At the MS2 level, the VCoSi(100) surface (No. 62) (film thickness 5.9 Å) (remark: doubtful: it includes the strain energy of another functional's geometry) shows a surface formation energy of 3.4 J/m2.
At the PET-OMat-S (machine-learned potential) level, the MnFeNi2(100) surface (No. 119) (film thickness 7.0 Å) (remark: not the ground state) shows a surface formation energy of 2.3 J/m2.
At the PET-OMAD-S (machine-learned potential) level, Ga3P2As (No. 44) shows a mean atomic volume of 21 Å3/atom.
According to DFT (LDA), a Fe substitutional on Co (Fe_Co) in PdCoO2 delafossite (14.3% Fe doping) has an a of 2.788 Å, a c of 17.52 Å, an average bond length at the dopant site (6 nearest neighbors) of 1.876 Å and a relative variation of the volume per atom of 0.210 %.
According to DFT-PBEsol, the rock-salt lead sulfide(001) surface (film thickness 9.0 Å) has a calculated smallest direct gap of 0.858 eV. In the lab, bulk PbS (rocksalt, Fm-3m) shows a smallest direct gap of 0.41 eV (300 K).
At the DFT-PBE level, manganese diboride (No. 191) shows an average DOS within approximately ±0.4 eV of the Fermi level of 0.259 states/eV per atom and a maximum local spin moment of 2.182 Bohr magnetons. Measurements on it find an ordered moment of 2.6 μB (powder, for Mn, neutron diffraction).
At the DFT-PBE level, a neutral Si vacancy in SnGeSi2O8 (Cmmm) (24-atom cell, from the pure elements) shows an energy of formation of 12.8 eV.
According to r2SCAN+rVV10, a 2D form of TaSn3Se8 (No. 12) (1-layer slab) (remark: doubtful) has an average DOS within approximately ±0.2 eV of the Fermi level of 0.231 states/eV per atom.
According to DFT-PBEsol, In substituting for Cd in Cd2HgS3 (Imm2) (under -0.75% of biaxial strain in the (001) plane, 1 in 10) has an a of 4.104 Å, a b lattice parameter of 12.30 Å, a c of 5.954 Å, an average bond length at the dopant site (4 nearest neighbors) of 2.501 Å and a relative variation of the volume per atom of 0.917 %.
According to DFT-PBE, the zinc-blende aluminum arsenide(110) surface (No. 216) (film thickness 6.0 Å) has an E_vac − E_VBM of 5.4 eV. When AlAs (F-43m) is measured, the ionisation energy is 6 eV.
At the PET-MAD-S 1.6 (machine-learned potential) level, ordered Sc0.5Al0.5N (No. 156) shows an E_f of -1.7 eV/atom.
At the WC level, aluminum nitride (No. 216) shows a calculated smallest direct gap of 4.044 eV. In the lab, AlN (F-43m) shows a smallest direct gap of 5.93 eV (film, spectroscopic ellipsometry).
At the PET-OMat-S+D3(BJ) (machine-learned potential) level, Sc3In2GaN6 (No. 5) shows a speed of sound (shear waves, polycrystal) of 4.230 km s⁻¹ and a Debye characteristic temperature from elastic data of 620.3 K.
At the DFT-PBE level, Ga4P2AsSb (No. 160) shows a mean atomic volume of 24 Å3/atom.
At the rev-vdW-DF2 level, a 2D form of W2MoReS8 (No. 6) (2-layer) shows an electron work function of 4.1 eV.
At the MACE-MPA-0 (machine-learned potential) level, a neutral Si vacancy (site 1 of 4) in W3MoSi8 (P2/m) (24-atom cell, from the pure elements) shows an energy of formation of 2.0 eV.
According to r2SCAN+rVV10, the TaWMo(100) surface (No. 107) (film thickness 4.8 Å) has an electron work function of 3.9 eV.
According to DFT-HSE06, the Sc2InN3(10-10) surface (No. 164) (film thickness 11.3 Å) has a calculated bandgap energy of 0.9 eV.
According to SCAN, Ag substituting for Mg in C15 Mg2La (Fd-3m) (1 in 16) (remark: doubtful: it includes the strain energy of another functional's geometry) has an energy of substitution of -0.5 eV.
At the DFT (LDA) level, the CaMnFeAs2(100) surface (No. 119) (film thickness 5.7 Å) shows an electron work function of 3.6 eV.
At the DFT-PBE level, wurtzite gallium arsenide (No. 186) shows an a of 4.066 Å, a c of 6.698 Å, a density ρ of 5.009 g cm⁻³, a mean nearest-neighbour distance of 2.494 Å and a minimum distance between any two atoms of 2.494 Å. As measured, it has a = 3.989, c = 6.564 Å (powder). As measured, GaAs (cubic, F-43m) has a density of 5.32 g/cm³ (298 K).
At the DFT-HSE06 level, the (100) surface of TiBrCl (P4/nmm) (11.5 Å film) shows a magnetic moment per atom of 0.7 Bohr magnetons per atom.
According to DFT-PBE, a neutral Sc monovacancy (V_Sc) (site 2 of 2) in Sc4InGaN6 (No. 12) (calculated in a cell of 24 atoms) (remark: doubtful: the moment doesn't fit the electron count, so bands are partly filled on this k-mesh) has a M_tot per cell of 1.643 Bohr magnetons and a maximum local spin moment of 0.259 Bohr magnetons.
At the DFT-r2SCAN level, Sc substituting for Lu in B2 LuIr (Pm-3m) (25% Sc) (remark: doubtful) shows an average DOS within approximately ±0.4 eV of the Fermi level of 0.368 states/eV per atom.
At the DFT-PBEsol level, the Si3GeSn2(100) surface (No. 44) (d_slab = 6.2 Å, hydrogen termination) shows an E_vac − E_VBM of 4.6 eV.
According to DFT-PBEsol, a thin film exposing the (0001) face of Ti3In (~7 Å thick, outermost In replaced by Hf) has an electron work function of 4.3 eV.
According to DFT-PBE, a neutral Mn-on-Zn antisite defect (Mn_Zn) in MnZnTe2 (No. 115) (calculated in a cell of 32 atoms) has a M_tot per cell of 5 Bohr magnetons and a maximum local spin moment of 4.687 Bohr magnetons.
According to DFT-PBEsol, In substituting for Cd (site 1 of 3) in Cd3ZnSe4 (P3m1) (1 in 12) has an a of 4.217 Å, a c of 13.96 Å, an average bond length at the dopant site (4 nearest neighbors) of 2.646 Å and a relative variation of the volume per atom of 1.162 %.
At the DFT-PBE level, a P substitutional on Se (P_Se) in a sheet of TiSSe (substitution level 1/12) shows an a of 3.468 Å, a vertical height h between the lowest and highest atoms of 3.002 Å, an average bond length at the dopant site (3 nearest neighbors) of 2.437 Å and an areal strain based on area per atom of -0.434 %.
At the DFT-PBEsol level, the (001) surface of ReCoSi2 (P21) (9.3 Å film) shows a surface formation energy of 2.7 J/m2.
According to DFT-HSE06, the (001) surface of W2MoSi6 (C222) (6.6 Å film) has an electron work function of 4.4 eV.
At the MACE-MPA-0+D3(BJ) (machine-learned potential) level, BiSbSeTe2 (No. 11) shows a bulk modulus B of 34 GPa.